crystal & symmetry & system & theory & remark & calculated electronic band gap [eV] & expt. \\
\hline
(110) zinc-blende ZnSe surface & F-43m & film thickness 12.0 Å & HSE06@PBE & - & 2.68 & bulk ZnSe (cubic, F-43m): band gap 2.67 eV (300 K) \\
HfZr2Se6 & P-31m & sheet, 2 layers & WC & - & 0.24 & - \\
paraguanajuatite (bismuth selenide) & - & nanosheet, 2 monolayers & DFT-LDA & - & 0.44 & Bi2Se3 (tetradymite-type layered, R-3m): optical gap 0.58 eV (few layers, film, 4 layers, optical absorption) \\
ZrPtS$_2$Se$_2$ & Pm & - & PBE0@PBE & - & 1.65 & - \\
GeSb$_2$S$_2$Te$_2$ & R3m & nanosheet, 2 monolayers & HSEsol & doubtful: the step to a band edge, which was taken from another method's bands, may not hold here & 0.24 & - \\
(110) CsCl-type cesium iodide surface & - & film thickness 15.9 Å & PBE0@PBE & - & 5.17 & bulk CsI (Pm-3m): band gap 6.37 eV \\
(100) BaCa$_2$As$_2$ surface & Cmc2$_1$ & film thickness 6.9 Å & HSE06@PBE & - & 0.92 & - \\
Si2N2O & Cmc21 & - & DFT-LDA & - & 4.85 & - \\
(001) Ta$_2$NbC$_3$ surface & I4/mmm & film thickness 20.2 Å & GGA-PBEsol & - & 0.00 & - \\
(110) RuCoGa$_2$ surface & P4/mmm & film thickness 4.1 Å & GGA-PBE & - & 0.00 & - \\
Li$_2$SiGeO$_5$ & Cc & - & HSE06@PBE & - & 6.25 & - \\
ZnSiN$_2$ (zinc silicon nitride) & P3m1 & (11-20)-oriented surface, film thickness 4.6 Å & GGA-PBE & - & 1.14 & - \\
zinc-blende CdS & F-43m & (110) surface, 6.2 Å film & DFT-LDA & - & 1.61 & bulk CdS (zincblende, F-43m): band gap 2.4 eV (300 K, direct) \\
(001) Al$_2$Ge$_2$O$_7$ surface & C2/c & film thickness 9.1 Å & GGA-PBE & - & 3.48 & - \\
InAlO$_3$ & C2/m & - & HSE06@PBE & - & 4.28 & - \\
(010) InGa$_2$P$_2$As surface & Cm & film thickness 8.0 Å & HSE06@PBE & - & 1.90 & - \\
Lu$_3$TaO$_7$ & C222$_1$ & - & PBE0 & - & 5.70 & - \\
SnGeBi4Te8 & Cm & sheet, 1 layer & PBE+D3 & - & 0.32 & - \\
TiAl & P-3m1 & (10-10) surface, 10.2 Å film & WC & - & 0.00 & bulk TiAl (phase not stated): band gap 0 eV (metallic, no gap) \\
(11-20) YScAl$_2$N$_4$ surface & R-3m & film thickness 4.7 Å & GGA-PBEsol & - & 0.42 & - \\
(001) B1 magnesium oxide surface & - & film thickness 6.3 Å & r2SCAN meta-GGA & - & 4.15 & bulk MgO (Fm-3m): band gap 7.8 eV \\
delafossite CuInO2 & R-3m & (11-20) surface, 8.3 Å film & GGA-PBEsol & - & 0.29 & - \\
As$_4$Na$_4$SbV & I222 & (010) surface plane, 14.0 Å film & GGA-PBE & doubtful: the gap is so narrow that the bands may be crossed or inverted & 0.05 & - \\
(10-10) hexagonal indium nitride surface & - & film thickness 6.1 Å & DFT-LDA & - & 0.62 & bulk InN (P63mc): band gap 0.68 eV (300 K, direct) \\
(11-20) K$_2$ClI surface & R-3m & film thickness 9.1 Å & HSE06@PBE & - & 4.70 & - \\
Ta2NbB2 & P4/mbm & - & rSCAN & - & 0.00 & - \\
SiO2 & P6222 & - & r2SCAN meta-GGA & - & 6.29 & SiO2 (amorphous, fused silica): band gap 8.9 eV \\
(11-20) MgCd$_2$S$_2$Se surface & P3m1 & film thickness 6.3 Å & HSE06@PBE & - & 2.90 & - \\
Rh2S3 & R-3c & (0001) surface, 5.3 Å film & HSEsol & doubtful: the step to a band edge, which was taken from another method's bands, may not hold here & 0.63 & bulk Rh2S3 (Pbcn): band gap 0.8 eV (300 K, thermal activation) \\
(010) GeSc$_2$SeTe$_3$ surface & Imm2 & film thickness 5.8 Å & r2SCAN meta-GGA & - & 0.66 & - \\
(11-20) CdZn$_2$SeTe$_2$ surface & P3m1 & film thickness 8.5 Å & PBE+D3 & - & 1.65 & - \\
FeAl & Pm-3m & - & GGA-PBEsol & - & 0.00 & band gap 0 eV (metallic, no gap) \\